Computed values

HSEsol run on Nb4Rh4Ga2BiSb (I-4, #82), using the Nb4Co4Ga2BiSb cell parameters finished: theoretical band-gap energy = 0.94 eV
SCAN run on ScAuO2 (R-3m, #166) finished: formation enthalpy = -2.49 eV/atom
r2SCAN run on TiGaAl2 (I4/mmm, #139) finished: formation enthalpy = -0.45 eV/atom
PET-OMat-S (machine-learned potential) run on InAg4Sn (C2/m, #12) finished: formation enthalpy = -0.02 eV/atom
PBEsol run on MgCdZn2O4 (Cmmm, #65), +1.5% shear deformation between [010] and [001] finished: mean distance to the closest neighbouring atom = 2.129 angstrom, smallest first-neighbour distance of magnesium = 2.092 angstrom, first-shell Mg bond distance (max.) = 2.093 angstrom
PBEsol run on YBiO4 (P2/c, #13) (remark: doubtful: two programs disagree under PBEsol) finished: static εr = 27.0
mBJ run on Ag2MgGeS2Se2 (Fmm2, #42) (remark: doubtful) finished: direction-averaged hole mass mh (harmonic mean) = 0.982 m_e
r2SCAN run on ScZrGe (P4/nmm) finished: phonon resistivity ρph perpendicular to c at T = 300 K = 36.70 uOhm cm, c-axis electron-phonon resistivity at 300 K = 99.07 uOhm cm, EPC constant λ = 0.394, electron mean free path at 300 K = 4.828 nm
r2SCAN+rVV10 run on TiCl2 (R3m, #160) finished: cell volume per atom = 19.1 Å^3/atom
r2SCAN+rVV10 run on HfMoS2Te2 (P-3m1, #164) (remark: doubtful: it relaxed to a cell whose proportions differ from the given one's by over 8%) finished: electronic DOS in a window of about ±0.2 eV centered on the Fermi energy = 0.455 states/eV per atom, largest local spin magnetic moment μ_spin = 0.006 μB
HSE06 run on BeHgZnS3 (Imm2, #44) finished: formation enthalpy = -0.74 eV/atom
HSE06 run on Hf2TiGeC4 (P3m1, #156), using the Hf2TiSiC4 cell parameters finished: theoretical band-gap energy = 1.59 eV
LDA run on MgPbSe2 (Pmn21) finished: direction-averaged hole mass mh (harmonic mean) = 0.938 m_e
PBEsol run on CdAs2 (I4122, #98), uniaxial strain ε = -0.8% along [110] finished: lowest optical phonon frequency at Γ (imaginary shown as negative) = 49.94 1/cm, average κL at 300 K = 3.035 W m⁻¹ K⁻¹, in-plane (⊥ c) lattice thermal conductivity at 300 K = 2.226 W m⁻¹ K⁻¹, κL,c(300 K) = 4.653 W m⁻¹ K⁻¹, κl,avg (300 K, no isotope scattering) = 3.051 W m⁻¹ K⁻¹
HISS run on Nb2CrMn (Fm-3m, #225), uniaxial strain ε = +1% along [001] (remark: without LO-TO splitting) finished: ω_max(Γ) = 294 1/cm
PBEsol run on B-type Y2O3, uniaxial strain ε = +2.25% along [100] finished: cell volume per atom = 13.6 Å^3/atom [experiment: unstrained Y2O3 (Ia-3): volume 14.89 Å³/atom (diffraction)]
MACE-MPA-0 (machine-learned potential) run on MoGeAs (P3212, #153) (remark: without LO-TO splitting) finished: ω_max(Γ) = 178 1/cm
r2SCAN run on TiVRu2Si4 (P4/mmm, #123) finished: formation enthalpy = -0.43 eV/atom
r2SCAN run on AlPS3Se (P1, #1), biaxial ε∥ = +0.8%, (001) plane finished: cell volume per atom = 24.0 Å^3/atom
LDA run on powellite (CaMoO4), +3% [110] uniaxial strain, lateral dimensions fixed finished: theoretical Eg^dir = 3.458 eV [experiment: unstrained CaMoO4 (I41/a): band gap 4.76 eV (single crystal, optical absorption edge)]
PBEsol run on SrGaSb (P3m1) finished: incompressibility = 41 GPa
AM05 run on BaMgAg2Te2F2 (P4mm, #99) (remark: doubtful: it includes the strain energy of another functional's geometry) finished: formation enthalpy = -1.53 eV/atom
PBEsol+DMFT run on MnCo (Pm-3m, #221) finished: largest paramagnetic-state d-shell local moment at long times = 3.250 μB, largest instantaneous d-electron local moment = 3.477 μB
r2SCAN run on Pt2Mo-type VNi2 (Immm, #71), +3% [001] uniaxial strain, lateral dimensions fixed finished: electronic DOS in a window of about ±0.2 eV centered on the Fermi energy = 0.820 states/eV per atom, average band velocity magnitude at EF = 3.597 10⁵ m/s, E_strained − E_unstrained = 11.83 meV atom⁻¹, applied uniaxial stress (σ > 0 for tension) = 10.85 GPa
PBEsol run on LaAuSe2 (C2/m, #12) finished: cell volume per atom = 28.8 Å^3/atom
HSE06 run on Li8PoTe3 (Pm-3m) finished: max. Γ phonon freq. (computed cell) = 394.2 1/cm, mixing energy relative to Li2Po and Li2Te in the Fm-3m structure = 1.596 meV atom⁻¹
MACE-MPA-0 (machine-learned potential) run on K2YO6I (Fm-3m, #225), biaxial ε∥ = +3%, (001) plane (remark: without LO-TO splitting) finished: ω_max(Γ) = 676 1/cm
PBEsol run on ZrNi2Si2 (I4/mmm, #139), biaxial ε∥ = -1.2%, (001) plane (remark: without LO-TO splitting) finished: ω_max(Γ) = 505 1/cm
SevenNet-0 (machine-learned potential) run on SrNbO3 (R-3c, #167) finished: cell volume per atom = 13.6 Å^3/atom [experiment: SrNbO3 (Pnma): volume 13.07 Å³/atom (diffraction)]
PET-OMat-S (machine-learned potential) run on Ba2Ag2IBr5 (Cm) finished: cell volume per atom = 36.7 Å^3/atom
rVV10 run on Sn2ZrS4Te2 (P3m1, #156) finished: cell volume per atom = 26.4 Å^3/atom
HSE06 run on Ag2ZnSiSTe3 (Cm, #8) finished: theoretical Eg^dir = 1.093 eV, direction-averaged hole mass mh (harmonic mean) = 0.507 m_e